Computed values

| Compound | Symmetry | System | lab value | Method | Remark | Result |
|---|---|---|---|---|---|---|
| CuAu-ordered GaAlN2 | P-4m2 | - | - | LDA | - | theoretical direct band gap 3.018 eV |
| ordered In<sub>0.75</sub>Al<sub>0.25</sub>As<sub>0.25</sub>Sb<sub>0.75</sub> | Pmm2 | - | - | PET-OMAD-S (machine-learned potential) | - | wavenumber of the lowest-lying optical phonon at the Brillouin zone centre (negative if imaginary) 39.44 1/cm |
| zincblende aluminum monophosphide | F-43m | +1.2% biaxial strain in the (110) plane | - | LDA | - | atomic volume 20.5 A^3/atom |
| BaTiO3 | Amm2 | -3% biaxial strain in the (001) plane | BaTiO3 (P4mm): band gap 3.2 eV (undoped) | GW (G0W0 from PBE) | - | theoretical band gap 3.94 eV |
| ordered In<sub>0.5</sub>Al<sub>0.5</sub>Sb | P3m1 | +3.6% shear strain between [11-20] and [0001] | - | PBEsol | - | ⟨d<sub>NN</sub>⟩ 2.707 angstrom; shortest Al nearest-neighbour distance 2.675 angstrom; first-shell Al bond distance (max.) 2.720 angstrom |
| rocksalt caesium chloride | - | - | volume 43.24 Å³/atom (diffraction) | SevenNet-l3i5 (machine-learned potential) | - | atomic volume 44.9 A^3/atom |
| Li3Fe3MnO8 | R-3m | - | - | r2SCAN | - | net spin moment 0.80 Bohr magnetons per atom |
| SnSc<sub>2</sub>Te<sub>4</sub> | R-3m | - | - | r2SCAN+rVV10 | - | ΔE<sub>f</sub> -1.05 eV atom⁻¹ |
| rutile titanium(IV) oxide | P4<sub>2</sub>/mnm | -2.4% uniaxial strain along [001] | unstrained TiO2 (P42/mnm): volume 10.39 Å³/atom (diffraction) | GFN1-xTB (tight binding) | - | atomic volume 9.2 A^3/atom |
| TiGaSb | Fdd2 | - | - | MACE-MPA-0 (machine-learned potential) | - | atomic volume 18.1 A^3/atom |
| BaLi<sub>2</sub> | P6/mmm | - | - | PBEsol | - | ΔE<sub>f</sub> 0.06 eV atom⁻¹ |
| SnSb<sub>2</sub>O<sub>6</sub> | R3 | - | - | r2SCAN+rVV10 | - | ΔE<sub>f</sub> -1.37 eV atom⁻¹ |
| Li<sub>2</sub>Mg | Fd-3m | - | - | MACE-MPA-0 (machine-learned potential) | - | ΔE<sub>f</sub> -0.01 eV atom⁻¹ |
| B19 MoIr | Pmma | +1% uniaxial strain along [010] | - | PBEsol | - | average DOS within approximately ±0.2 eV of the Fermi level 0.676 states/eV per atom; mean magnitude of the group velocity on the Fermi surface 5.696 10⁵ m/s; E<sub>strained</sub> − E<sub>unstrained</sub> 2.607 meV/atom; axial stress under uniaxial loading (tensile positive) 5.581 GPa |
| Fe<sub>4</sub>CoPtNi<sub>2</sub> | P4mm | - | - | PBE | - | ΔE<sub>f</sub> 0.00 eV atom⁻¹ |
| Cd2SO | P4/mmm | - | - | r2SCAN | - | atomic volume 16.8 A^3/atom |
| TiSnSe4 | P3m1 | P3m1 order with 0% unlike pairs | - | rVV10 | - | atomic volume 25.2 A^3/atom |
| Si2GeSn | R3m | +1% uniaxial strain along [0001], other dimensions held | - | PBEsol | - | average DOS within approximately ±0.2 eV of the Fermi level 0.064 states/eV per atom |
| CSi<sub>5</sub>N<sub>8</sub> | I-4 | -1.5% uniaxial strain along [001], other dimensions held | - | PBEsol | - | ⟨d<sub>NN</sub>⟩ 1.638 angstrom; shortest C nearest-neighbour distance 1.521 angstrom; first-shell C bond distance (max.) 1.521 angstrom |
| ordered PbS<sub>0.9</sub>Se<sub>0.1</sub> | C2/m | - | - | PET-OMAD-S (machine-learned potential) | without LO-TO splitting | highest optical phonon frequency at Γ 217 1/cm |
| YAlO3 | R32 | - | - | MACE-MPA-0+D3(BJ) (machine-learned potential) | - | Voigt–Reuss–Hill shear modulus 78.50 GPa; aggregate Young's modulus Y (VRH) 205.8 GPa; elastic stiffness coefficient c<sub>11</sub> 317.7 GPa; elastic stiffness coefficient c<sub>12</sub> 145.2 GPa; elastic stiffness coefficient c<sub>13</sub> 122.2 GPa; elastic stiffness coefficient c<sub>33</sub> 238.1 GPa |
| ScTaO<sub>4</sub> (scandium orthotantalate) | C2/c | at 10 GPa | - | LDA | - | density 8.112 g cm⁻³; ⟨d<sub>NN</sub>⟩ 1.936 angstrom; shortest distance between tantalum and a neighbouring atom 1.906 angstrom |
| InBNP | P3m1 | at 5 GPa | - | PET-OMAD-S+D3(BJ) (machine-learned potential) | - | Voigt–Reuss–Hill shear modulus 61.95 GPa; aggregate Young's modulus Y (VRH) 165.0 GPa; elastic stiffness coefficient c<sub>11</sub> 264.8 GPa; elastic stiffness coefficient c<sub>12</sub> 100.2 GPa; elastic stiffness coefficient c<sub>13</sub> 90.57 GPa; elastic stiffness coefficient c<sub>33</sub> 393.6 GPa |
| InAl<sub>5</sub>P<sub>2</sub>As<sub>4</sub> | Pmm2 | - | - | SCAN | - | CBM effective mass 0.31 m_e |